{"compound": "Au2PoS", "space_group": "Cm", "method": "r2SCAN+rVV10", "volume [Å³ per atom]": 24.4}
{"compound": "BaTiO3", "space_group": "P-3m1", "expt.": "BaTiO3 (R3m): volume 12.84 Å³/atom (diffraction)", "method": "r²SCAN", "volume [Å³ per atom]": 13.3}
{"compound": "Mg4Ag5Al", "space_group": "P4/mmm", "method": "r²SCAN", "volume [Å³ per atom]": 17.6}
{"compound": "C16H18AuCl2NO2", "space_group": "P-1", "method": "r2SCAN+rVV10", "volume [Å³ per atom]": 10.1}
{"compound": "AsH36Li3N12Se4", "space_group": "I-43m", "method": "r2SCAN+rVV10", "volume [Å³ per atom]": 9.6}
{"compound": "Ga6Pt3Y", "space_group": "P2_1/m", "method": "r²SCAN", "volume [Å³ per atom]": 17.5}
{"compound": "CsO8PuS2", "space_group": "R-3", "method": "r2SCAN+U", "volume [Å³ per atom]": 17.3}
{"compound": "HfPu3Rb4S8", "space_group": "R-3m", "method": "r2SCAN+rVV10", "volume [Å³ per atom]": 27.2}
{"compound": "HgNpSnCl6", "space_group": "P312", "method": "r2SCAN+rVV10", "volume [Å³ per atom]": 36.4}
{"compound": "Fe2Pd5Cu", "space_group": "I4/mmm", "method": "r²SCAN", "volume [Å³ per atom]": 14.0}
{"compound": "Ni7Ta", "space_group": "P-6m2", "method": "r²SCAN", "volume [Å³ per atom]": 11.3}
{"compound": "C6H6LiNO4", "space_group": "P2_1/c", "expt.": "volume 9.57 Å³/atom (130 K, diffraction)", "method": "r2SCAN+rVV10", "volume [Å³ per atom]": 9.3}
{"compound": "Hf2ZrZn9", "space_group": "R-3m", "method": "r²SCAN", "volume [Å³ per atom]": 15.7}
{"compound": "Nb5Sb4", "space_group": "I4/m", "expt.": "volume 21.02 Å³/atom (diffraction)", "method": "r²SCAN", "volume [Å³ per atom]": 21.5}
{"compound": "CoRhSnTi", "space_group": "F-43m", "method": "r²SCAN", "volume [Å³ per atom]": 15.0}
{"compound": "CrMoRh6", "space_group": "P4/mmm", "method": "r²SCAN", "volume [Å³ per atom]": 13.8}